orthorhombic Ag₁₁CuSn₄ intermetallic [No. 25], -2.4% biaxial strain parallel to (001); DFT (PBE) (remark: doubtful: the k-mesh, or the interpolation on it, may be too coarse); electronic density of states near the Fermi level (within about 0.4 eV): 0.273 states/eV per atom
monoclinic ordered Sn₀.₄₃₇₅Ge₀.₁₈₇₅Si₀.₃₇₅ [No. 6], -1.5% biaxial strain parallel to (010); DFT (LDA); electronic density of states near the Fermi level (within about 0.4 eV): 0.137 states/eV per atom
trigonal W₂MoReSe₈ (tungsten molybdenum rhenium selenide) [No. 156]; DFT (LDA); electronic density of states near the Fermi level (within about 0.4 eV): 0.249 states/eV per atom; largest atomic spin magnetic moment: 0.005 μ_B
trigonal Sn₄C₉Si₃ [No. 156]; r2SCAN+SOC; electronic density of states near the Fermi level (within about 0.4 eV): 0.150 states/eV per atom
TiMoN2 [P-6], +2% uniaxial strain along [11-20], other dimensions held; DFT (LDA) (remark: doubtful); electronic density of states near the Fermi level (within about 0.4 eV): 0.251 states/eV per atom
trigonal SnSi₅C₄Ge₂ [No. 156], +2.4% strain along [11̄00], no Poisson relaxation; DFT (PBE); electronic density of states near the Fermi level (within about 0.4 eV): 0.157 states/eV per atom; uniaxial stress σ (positive in tension): 4.344 GPa
La2Pd4Ga3Al3 [P6/mmm], +2% biaxial strain in the (10-10) plane, other dimensions held; DFT (PBE); electronic density of states near the Fermi level (within about 0.4 eV): 0.449 states/eV per atom; total energy per atom referenced to zero strain: 10.46 meV/atom; mean in-plane stress (negative in compression): 4.156 GPa
orthorhombic Co₂CuO₂S₂ [No. 74], +0.5% [001] uniaxial strain; vdW-DF-cx (remark: doubtful); electronic density of states near the Fermi level (within about 0.4 eV): 0.566 states/eV per atom
Zr4SSe6Te [P3m1]; DFT (LDA); electronic density of states near the Fermi level (within about 0.4 eV): 0.181 states/eV per atom
spinel V₂LiO₄, +1.5% biaxial strain parallel to (001); DFT (r2SCAN); electronic density of states near the Fermi level (within about 0.4 eV): 0.350 states/eV per atom; electron spin polarization in an energy window around EF: 95.00 %; largest atomic spin magnetic moment: 1.432 μ_B; total energy per atom referenced to zero strain: 2.515 meV/atom; mean in-plane stress (negative in compression): 2.835 GPa
orthorhombic AgCuN (silver copper nitride) [No. 64]; DFT (PBEsol); electronic density of states near the Fermi level (within about 0.4 eV): 0.359 states/eV per atom; ΔE relative to P63/mmc: -122.8 meV/atom
monoclinic RuCoNi₂Si₈ (ruthenium cobalt nickel silicide) [No. 8], +1% [100] uniaxial strain; DFT (PBEsol); electronic density of states near the Fermi level (within about 0.4 eV): 0.273 states/eV per atom; total energy per atom referenced to zero strain: 0.829 meV/atom; uniaxial stress σ (positive in tension): 2.095 GPa
MgMn4O8 [F-43m]; revPBE; electronic density of states near the Fermi level (within about 0.4 eV): 0.383 states/eV per atom; electron spin polarization in an energy window around EF: -79.12 %; largest atomic spin magnetic moment: 2.150 μ_B
orthorhombic ordered Ta₀.₂₅Nb₀.₇₅O₂ [No. 47], +1% biaxial strain parallel to (001); DFT (r2SCAN); electronic density of states near the Fermi level (within about 0.4 eV): 0.449 states/eV per atom; total energy per atom referenced to zero strain: 4.100 meV/atom; mean in-plane stress (negative in compression): 5.609 GPa
tetragonal HfGeN₂ [No. 123]; DFT (r2SCAN); electronic density of states near the Fermi level (within about 0.4 eV): 0.266 states/eV per atom
Ti3WAl8 [Amm2]; DFT (PBE); electronic density of states near the Fermi level (within about 0.4 eV): 0.528 states/eV per atom
hexagonal Ta₃Al₃C₅ (tantalum aluminum carbide) [No. 194]; LAK; electronic density of states near the Fermi level (within about 0.4 eV): 0.233 states/eV per atom
monoclinic Nb₃CN₂ [No. 12], -2.25% biaxial strain parallel to (001); DFT (LDA); electronic density of states near the Fermi level (within about 0.4 eV): 0.413 states/eV per atom
orthorhombic V₂WMoTe₈ (vanadium tungsten molybdenum telluride) [No. 25], +1.5% biaxial strain parallel to (010); TPSS (remark: doubtful); electronic density of states near the Fermi level (within about 0.4 eV): 0.526 states/eV per atom
rhombohedral Nb₂Si₄C₅ [No. 166]; optB88-vdW; electronic density of states near the Fermi level (within about 0.4 eV): 0.219 states/eV per atom
orthorhombic RuAl₂ intermetallic [No. 59]; MS2; electronic density of states near the Fermi level (within about 0.4 eV): 0.404 states/eV per atom
L10 FePt [No. 123], at 6 gigapascals; LDA (VWN); electronic density of states near the Fermi level (within about 0.4 eV): 1.259 states/eV per atom; largest atomic spin magnetic moment: 2.779 μ_B; vs expt.: FePt (P4/mmm): ordered moment 2.8 μB (for Fe, by neutron diffraction, on a bulk sample)
CsCl-type HgMn [No. 221]; DFT (PBEsol); electronic density of states near the Fermi level (within about 0.4 eV): 0.588 states/eV per atom; largest atomic spin magnetic moment: 3.545 μ_B; vs expt.: ordered moment 3.7 μB (powder, for Mn, neutron diffraction)
tetragonal IrCo₂Cu₂Al₁₀ intermetallic [No. 99], +3% biaxial strain parallel to (001); rSCAN; electronic density of states near the Fermi level (within about 0.4 eV): 0.401 states/eV per atom
hexagonal Ta₅C₆ (tantalum carbide) [No. 193]; DFT (PBE) (remark: doubtful: the average over energy may be far from the value at the Fermi level itself, and can even change the other way); electronic density of states near the Fermi level (within about 0.4 eV): 0.318 states/eV per atom
orthorhombic MnOTe [No. 44], +1% biaxial strain parallel to (001); DFT (PBE); electronic density of states near the Fermi level (within about 0.4 eV): 0.373 states/eV per atom; largest atomic spin magnetic moment: 3.183 μ_B
hexagonal LiCo₆P₄ (lithium cobalt phosphide) [No. 187], +3% biaxial strain parallel to (101̄0); DFT (PBEsol); electronic density of states near the Fermi level (within about 0.4 eV): 0.638 states/eV per atom
orthorhombic RuCo₃Si₈ (ruthenium cobalt silicide) [No. 65]; DFT (PBE); electronic density of states near the Fermi level (within about 0.4 eV): 0.428 states/eV per atom
trigonal Al₂WHfN₄ (aluminum tungsten hafnium nitride) [No. 156]; DFT (PBEsol); electronic density of states near the Fermi level (within about 0.4 eV): 0.246 states/eV per atom
tetragonal Mo₈N₅ (molybdenum nitride) [No. 115], constrained to the Ti₈N₅ lattice; DFT (LDA); electronic density of states near the Fermi level (within about 0.4 eV): 0.594 states/eV per atom
rhombohedral CoAg₂Al₂ intermetallic [No. 166], non-spin-polarized; DFT (PBE); electronic density of states near the Fermi level (within about 0.4 eV): 0.588 states/eV per atom; E − E(FM start): 17.97 meV per Co atom
monoclinic HfMo₂N₃ (hafnium molybdenum nitride) [No. 8]; DFT (PBEsol); electronic density of states near the Fermi level (within about 0.4 eV): 0.293 states/eV per atom; energy per atom referenced to the C2/m-ordered phase with 33% unlike pairs: -29.05 meV/atom